Task: estimate the r²SCAN+rVV10 result for NaTaO₃ [Cmcm].
Answer: volume 11.7 Å³/atom
Measurements on NaTaO3 (Pnma) find a volume of 11.74 Å³/atom (diffraction).

Q: What does r²SCAN+U give for BiSc₇Cr₈Te₈O₄₈ [P1̄]?
A: The magnetic moment is 0.00 μB/atom.

Task: estimate the r²SCAN+D4 result for HgC4N2H4Br2 [C2/m].
Answer: density 3.92 g/cm³ and energy above competing phases 248 meV/atom

Q: What does MS2 give for Ir2BeGa [Fm-3m]?
A: The density is 15.69 g/cm³ and the states at Fermi level is 0.20 per eV per atom.

Task: estimate the r2SCAN result for Cr₃MnGa₂ [P4mm].
Answer: largest atomic moment 3.47 μB, magnetisation 0.07 T and size of the spin polarisation at Fermi level 12 %

Q: What does r2SCAN give for Mn₂FeB₂ [P4/mbm]?
A: The volume is 8.9 Å³/atom.

Q: What does r2SCAN give for the (301) face of Pd₈Si [I4/mmm]?
A: The surface energy is 1.39 J/m2.

Task: estimate the r2SCAN result for Co23Rh24PtAs24 [Pm] (remark: the magnetic order is undecided).
Answer: magnetic moment 0.27 μB/atom

Task: estimate the r2SCAN result for HfCoIn [Cmcm].
Answer: formation energy -0.26 eV/atom

Task: estimate the the RPA on formation and cohesion (on r²SCAN's orbitals) result for Y₃N₂ [R3̄m].
Answer: formation energy by the RPA -1.46 eV per atom and cohesive energy by the RPA 5.93 eV per atom

Q: What does G₀W₀@r²SCAN give for HfSe2Br2 [C2/m]?
A: The calculated excess of the least direct gap over the band gap by G0W0, before the exciton is 0.02 eV.

Task: estimate the r2SCAN result for Ag2S2O7 [P-1].
Answer: magnetic moment 0.00 μB/atom